Formula, Space group, Case, Functional, Remark, Result, lab value
Cu₂Sb, "P4/nmm, tetragonal", "P_Sb center, site fraction 1/8", PBE, -, electronic density of states near the Fermi level (within about 0.4 eV) 0.302 states/eV per atom, -
NbP, I41md, "(110) surface, 7.0 Å film", PBEsol, -, WF 4.00 eV, -
monoclinic Ga₂O₃ (100), -, thickness t = 17.9 Å, LDA, doubtful: it includes the strain energy of another functional's geometry, surface formation energy 0.81 J m⁻², -
rhombohedral CsGeBr₃ (112̄0), "R3m, rhombohedral", thickness t = 16.0 Å, PBE0@PBE, -, computed energy band gap 3.46 eV, -
δ-GaSe, -, -, r2SCAN+D3(BJ), -, computed smallest direct gap 1.428 eV, "GaSe (P63mc): band gap 3.0 eV (film, 2 layers, 77 K, scanning tunnelling spectroscopy)"
SnSe2, Fd-3m, -, HSE06@PBE, -, computed smallest direct gap 1.137 eV, "SnSe2 (CdI2 type (C6), P-3m1): smallest direct gap 1.62 eV (direct transition, optical absorption)"
BiSbSTe₂, "R3m, rhombohedral", "2D form, 3 ML", r2SCAN+D3(BJ), doubtful, ionization potential (IP) 4.77 eV, -
B2 RuAl, Pm-3m, "(110) surface, 12.6 Å film", PBEsol, -, electronic density of states near the Fermi level (within about 0.2 eV) 0.920 states/eV per atom, -
WC-type NbN (112̄0), -, thickness t = 7.4 Å, r2SCAN, -, electronic density of states near the Fermi level (within about 0.2 eV) 0.521 states/eV per atom, -
Hf₂TaW₂C₅, "C2/m, monoclinic", -, r2SCAN, -, W–neighbour distance averaged over the 6 closest atoms 2.235 Å, -
CuAu-type NiPt (110), -, thickness t = 7.7 Å, LDA (VWN), -, total magnetic moment per atom 0.48 μ_B/atom, -
PtCo₃, "Cmmm, orthorhombic", -, LDA, -, electronic density of states near the Fermi level (within about 0.4 eV) 1.237 states/eV per atom; spin polarization near the Fermi level -51.93 %; highest spin magnetic moment among all atomic sites 1.747 μB, -
NaAlSi (100), "P4/nmm, tetragonal", thickness t = 4.1 Å, r2SCAN, -, computed smallest direct gap 0.576 eV, -
AgGaAsBr (010), "Cc, monoclinic", thickness t = 8.3 Å, WC, -, CBM depth below vacuum 3.69 eV, -
HfVO₄, "P4̄2₁m, tetragonal", -, MACE-MPA-0 (machine-learned potential), -, bulk elastic modulus 205 GPa, -
SnGeSi (112̄0), "P3m1, trigonal", "hydrogen-terminated film, 4.2 Å thick", vdW-DF-cx, -, ionization potential (IP) 4.92 eV, -
TiCu, Pnma, "(100) surface, 5.2 Å film", PET-OMAD-S (machine-learned potential), -, surface formation energy 1.94 J m⁻², -
TaWC₂, "Pmm2, orthorhombic", -, r2SCAN, -, electronic density of states near the Fermi level (within about 0.4 eV) 0.563 states/eV per atom, -
Nb4AsN3, C2, -, PET-MAD-S 1.6 (machine-learned potential), -, formation energy from the elements -0.81 eV per atom, -
stannite-type Cu₂FeGeS₄, -, "Fe_Ge[0] center, 32-atom supercell", r2SCAN, not the ground state, electronic density of states near the Fermi level (within about 0.4 eV) 0.264 states/eV per atom; spin polarization near the Fermi level -14.57 %; net spin magnetisation per cell 20.26 μB; highest spin magnetic moment among all atomic sites 3.515 μB, -
TlSe-type TlInSe₂, -, "Sn_In center, site fraction 1/8", PBEsol, -, substitution energy E_sub 0.92 eV, -
V₃CN₂, "P3̄m1, trigonal", -, PBE, -, electronic density of states near the Fermi level (within about 0.4 eV) 0.733 states/eV per atom, -
SnGa₄Se₇, "Pc, monoclinic", "Sn_Se[0] center (site 6 of 7), 24-atom supercell, elemental reference states", WC, doubtful: it includes the strain energy of another functional's geometry, formation energy E_f 1.95 eV, -
CeNiAs (112̄0), "P6₃/mmc, hexagonal", thickness t = 6.1 Å, PBEsol, -, highest spin magnetic moment among all atomic sites 0.713 μB, -